DFT results

Compound; Symmetry; Case; Theory; Result; measured
rubidium tetrabromoaurate(III); #14; -; r2SCAN+rVV10; volume 33 Å³ per atom; volume = 33.87 Å³/atom (diffraction)
Gd2BeB7; Pmc21; -; GGA-PBE; "shear modulus 117 GPa; Young's modulus 278 GPa"; -
ZnGe2P2; #141; -; HSE; computed band gap 0.2 eV; -
scheelite LuLF; -; -; HSE; "computed least direct gap 10.03 eV; density 6.14 g/cm³; energy above competing phases -36 meV/atom"; band gap = 11.0 eV (scheelite), density = 6.19 g/cm³ (scheelite, single crystal)
MgLi2F4; #74; -; r2SCAN+U; density 2.71 g/cm³; -
Fe2SiO4F; C2/m; -; r2SCAN+U; "spin polarisation of a current along its best direction 0.0 %; largest altermagnetic splitting 0.00 eV; mean altermagnetic splitting 0.000 eV; lead of the best altermagnetic order over the best other -13.8 meV per magnetic atom"; -
Fe4CoIr3; P4/mmm; -; GGA-PBE; energy of formation 0.0 eV per atom; -
Ni2SeS5; #4; -; GGA-PBE; energy of formation -0.2 eV per atom; -
HfSr2GeO6; #87; -; r²SCAN; "density 7.05 g/cm³; energy above competing phases 3 meV/atom; cohesive energy 6.16 eV/atom"; -
Tc2N; #58; no spin; GGA-PBE; volume 12 Å³ per atom; -
Y2CaSe4; #12; -; HSEsol; volume 28 Å³ per atom; -
ZnRhRuU; #129; -; r²SCAN; "largest atomic moment 1.71 μB; magnetisation 0.30 T; size of the spin polarisation at Fermi level 44 %; lead of parallel spins over the best other order 65.3 meV per magnetic atom"; -